Simulation summary

When zinc-blende CdTe in F-43m (+1.12% shear strain between [001] and [110]) is calculated with r2SCANh, the computed band gap is 1.61 eV. When unstrained CdTe (F-43m) is measured, the band gap is 1.5 eV (bulk).
When tetragonal YRuSi (yttrium ruthenium silicide) in P4/nmm, no. 129 (on the lattice of YFeSi) is calculated with DFT-PBEsol (remark: without LO-TO splitting), the highest zone-center phonon frequency is 389 cm-1.
We ran TM on orthorhombic intermetallic VRh in Cmmm, no. 65 and found that its volume is 13.4 Å³/atom. Experiment gives VRh (P4/mmm) a volume of 13.58 Å³/atom (diffraction).
We ran r2SCAN+D3(BJ) on trigonal As₅P₃ in P3m1, no. 156 (+2% uniaxial strain along [11-20]) (remark: without LO-TO splitting) and found that its highest zone-center phonon frequency is 399 cm-1.
We ran DFT-HSE06 on CaMg2H6 in P4/mmm (on the lattice of SrMg2H6) and found that its computed smallest direct gap is 3.504 eV.
We ran DFT (LDA) on tetragonal CsZn₄BiAs₂ (cesium zinc bismuth arsenide) in P4/mmm, no. 123 (remark: without LO-TO splitting) and found that its highest zone-center phonon frequency is 215 cm-1.
We ran DFT-PBEsol on monoclinic VTaO₅ (vanadium tantalum oxide) in C2/c, no. 15 (remark: without LO-TO splitting) and found that its highest zone-center phonon frequency is 1009 cm-1.
We ran DFT-PBEsol on rhombohedral intermetallic Hf₂V₃Ni in R3̄m, no. 166 and found that its volume is 15.1 Å³/atom.
We ran WC on trigonal Sn₂Si (tin silicide) in P3m1, no. 156 and found that its formation energy is 0.13 eV/atom.
We ran DFT-r2SCAN on tau-AlMn in P4/mmm, no. 123 (-2.4% biaxial strain in the (110) plane) and found that its net magnetic moment is 1.31 μB/atom.
When monoclinic LuNbS₄ (lutetium niobium sulfide) in C2/c, no. 15 is calculated with B3LYP+SOC, the volume is 22.0 Å³/atom.
When zinc-blende CdSe (+3% uniaxial strain along [111]) is calculated with rMGGAC, the computed smallest direct gap is 1.722 eV. Experiment gives unstrained CdSe (zincblende, F-43m) a band gap of 1.7 eV (300 K).
When tetragonal LaSb₂O₄I in P4/mmm, no. 123 is calculated with mBEEF, the volume is 18.5 Å³/atom.
We ran PET-OMat-S (machine-learned potential) on zinc-blende MnN in F-43m and found that its volume is 10.0 Å³/atom.
We ran vdW-DF-cx on monoclinic Na₂ThSnS₄ (sodium thorium tin sulfide) in P2/m, no. 10 and found that its mean electron effective mass is 0.99 m_e.
When rhombohedral AuAgCl₆ (gold silver chloride) in R3̄, no. 148 is calculated with DFT-HSE06, the computed band gap is 1.57 eV.